PtVSe4 (Cm, monoclinic) was studied in r2SCAN+rVV10, where its B_0 equals 41 GPa. Within r²SCAN, Y3RhCu2 (P-3m1, trigonal) is found to have a B_0 of 87 GPa. Pt2ZrO6 (P-31m, trigonal) was studied in r²SCAN, where its B_0 equals 223 GPa. Within r²SCAN, W (Im-3m, cubic) is found to have a B_0 of 322 GPa. Experiment gives it a bulk modulus of 310.6 GPa (single crystal, 298 K, ultrasonic pulse superposition).